{"formula": "SiGe", "sg": "P3m1", "xc": "GFN1-xTB (tight binding)", "isotropic shear modulus μ (Hill approximation) [GPa]": 38.50, "E_Hill [GPa]": 98.95, "elastic stiffness constant C11 [GPa]": 134.1, "elastic stiffness constant C12 [GPa]": 54.39, "elastic stiffness constant C13 [GPa]": 41.72}
{"formula": "Co3Ni2Si10", "sg": "Immm", "case": "+2% biaxial (001) strain at constant perpendicular cell length", "xc": "MACE-MPA-0 (machine-learned potential)", "energy difference ΔE with respect to the unstrained lattice [meV/atom]": 12.92, "mean in-plane stress σ_∥ (positive = tensile) [GPa]": 7.326}
{"formula": "beta-MoSi2", "sg": "P6222", "case": "+3% biaxial strain in the (0001) plane", "xc": "PBEsol", "volume [Å³/atom]": 13.9, "lab value": "unstrained MoSi2 (I4/mmm): volume = 13.42 Å³/atom (diffraction)"}
{"formula": "Mg4HfSiO8", "sg": "C2/m", "xc": "PBE", "conduction-band effective mass [m_e]": 0.42}
{"formula": "CaMg2Bi2", "sg": "P-3m1", "case": "ε_[1-100] = -1%, uniaxial", "xc": "PET-OMat-S (machine-learned potential)", "volume [Å³/atom]": 30.7, "lab value": "unstrained CaMg2Bi2 (P-3m1): volume = 29.76 Å³/atom (diffraction)"}
{"formula": "CoRh2CuAl8", "sg": "Cmmm", "case": "-3% (100) biaxial strain", "xc": "PBE", "first-shell Al bond distance (max.) [angstrom]": 2.935, "strain component in the direction normal to (100) [%]": 1.747}
{"formula": "CaTiB4C4", "sg": "P4/m", "case": "-2% (001) biaxial strain", "xc": "PBEsol", "strain component in the direction normal to (001) [%]": 0.317}
{"formula": "orthorhombic BaTiO3", "case": "+1% (001) biaxial strain", "xc": "LDA", "volume [Å³/atom]": 12.6, "lab value": "unstrained BaTiO3 (Amm2): volume = 12.85 Å³/atom (diffraction)"}
{"formula": "Gd3Pt4Al2Ge2", "sg": "Cmcm", "xc": "PBE+U", "heat of formation [eV atom⁻¹]": -0.88}
{"formula": "Li4TaBiNb2O12", "sg": "R3", "case": "-3% uniaxial strain along [0001]", "xc": "rev-vdW-DF2", "calculated minimum direct band gap [eV]": 2.275}
{"formula": "ordered K1.5Na0.5SO4", "sg": "P-3m1", "xc": "r²SCAN", "elastic stiffness constant C33 [GPa]": 84.07, "elastic stiffness constant C44 [GPa]": 19.60, "ν_H": 0.245, "isotropic aggregate V_P [km s⁻¹]": 5.049, "transverse sound velocity v_t of the polycrystalline aggregate [km s⁻¹]": 2.932, "Debye temperature derived from elastic moduli [K]": 397.7}
{"formula": "Ga5AlN6", "sg": "Cm", "case": "under uniaxial strain of -3.6% in the [010] direction, other dimensions fixed", "xc": "HSE06@PBE", "calculated minimum direct band gap [eV]": 3.402}
{"formula": "rock-salt SrS", "xc": "AM05", "volume [Å³/atom]": 27.0, "lab value": "volume = 27.26 Å³/atom (diffraction)"}
{"formula": "Sn2GeSe3", "sg": "P-3m1", "xc": "PBEsol", "volume [Å³/atom]": 24.5}
{"formula": "Na2CO3", "sg": "C2/m", "xc": "PBEsol", "volume [Å³/atom]": 11.4, "lab value": "volume = 11.56 Å³/atom (295 K, diffraction)"}
{"formula": "ordered GaP0.5As0.5", "sg": "P-4m2", "case": "shear strain of +2.25% between the [110] and [001] directions", "xc": "LDA", "calculated minimum direct band gap [eV]": 0.965, "lab value": "GaP0.5As0.5 (alloy, F-43m): smallest direct gap = 2.04 eV (polycrystal, 1e+17 carriers per cm³, 300 K, electroreflectance)"}
{"formula": "MoSTe", "case": "sheet, uniaxial strain ε_xx = +1%, x ∥ shortest lattice vector", "xc": "PBEsol", "remark": "doubtful", "conduction band minimum below the vacuum level [eV]": 4.81}
{"formula": "ordered SnS1.5Se0.5", "sg": "Pm", "case": "+3% (100) biaxial strain", "xc": "PBE+D3(BJ)", "first-shell Se bond distance (max.) [angstrom]": 2.723, "strain component in the direction normal to (100) [%]": -3.290}
{"formula": "CoAl3", "sg": "R-3m", "xc": "EAM (force field)", "remark": "doubtful: it relaxed to a cell whose proportions differ from the given one's by over 8%", "elastic stiffness constant C44 [GPa]": 36.14, "ν_H": 0.303, "isotropic aggregate V_P [km s⁻¹]": 5.997, "transverse sound velocity v_t of the polycrystalline aggregate [km s⁻¹]": 3.190, "Debye temperature derived from elastic moduli [K]": 428.8}
{"formula": "normal spinel Mg2SnO4", "xc": "r²SCAN", "volume [Å³/atom]": 11.2}
{"formula": "MgCd2HgSe4", "sg": "Cm", "xc": "r²SCAN", "⟨d⟩ from the Se site to its 4 NNs [angstrom]": 2.644}
{"formula": "Ti8C5", "sg": "R-3m", "case": "at 12 GPa", "xc": "PBE", "ΔV/V_0 [%]": -6.067}
{"formula": "delta-CsPbI3", "sg": "Pnma", "xc": "PBEsol", "heat of formation [eV atom⁻¹]": -1.21, "lab value": "formation enthalpy = -538.9 kJ/mol (solution calorimetry in DMSO)"}
{"formula": "Sc5GaN6", "sg": "C2/m", "xc": "PBEsol", "heat of formation [eV atom⁻¹]": -1.74}
{"formula": "ordered Mg0.25Zn0.75O", "sg": "P3m1", "case": "-3.6% (0001) biaxial strain", "xc": "PBEsol", "cell length a [angstrom]": 3.134, "lattice parameter c [angstrom]": 21.46, "theoretical density [g cm⁻³]": 5.173, "mean NN distance [angstrom]": 1.949, "min. O–1NN distance [angstrom]": 1.932, "first-shell O bond distance (max.) [angstrom]": 1.961}
{"formula": "La2MnAlO6", "sg": "P4/mmm", "case": "at 4 GPa", "xc": "HSE06", "calculated bandgap [eV]": 0.00}
{"formula": "MgGa2As2", "sg": "R-3m", "xc": "r²SCAN", "remark": "doubtful: it includes the strain energy of another functional's geometry", "heat of formation [eV atom⁻¹]": -0.42}
{"formula": "ordered Mg0.4Zn0.6O", "sg": "R-3m", "case": "at 9 GPa", "xc": "r²SCAN", "calculated bandgap [eV]": 2.53, "lab value": "Mg0.4Zn0.6O (alloy, wurtzite, P63mc): optical gap = 4.35 eV (film, 298 K, approximate, excitonic absorption edge, barrier layers, optical transmittance)"}
{"formula": "TiCrC2", "sg": "R-3m", "case": "+1.5% (11-20) biaxial strain", "xc": "AM05", "electronic DOS in a window of about ±0.2 eV centered on the Fermi energy [states/eV per atom]": 0.465, "average band velocity magnitude at E_F [10⁵ m/s]": 2.906}
{"formula": "MgSeO", "sg": "R3", "xc": "MACE-MPA-0 (machine-learned potential)", "min. optical phonon freq. at Γ (imag. as negative) [cm-1]": 47.16}
{"formula": "MgZnO2", "sg": "Pmn21", "case": "+3% uniaxial strain along [001]", "xc": "HSE06", "calculated minimum direct band gap [eV]": 3.347, "lab value": "MgZnO2 (alloy, P63mc): band gap = 4.5 eV (film)"}
{"formula": "ordered WS0.25Se1.75", "sg": "Pm", "case": "+1% biaxial (001) strain at constant perpendicular cell length", "xc": "GFN1-xTB (tight binding)", "calculated bandgap [eV]": 1.38}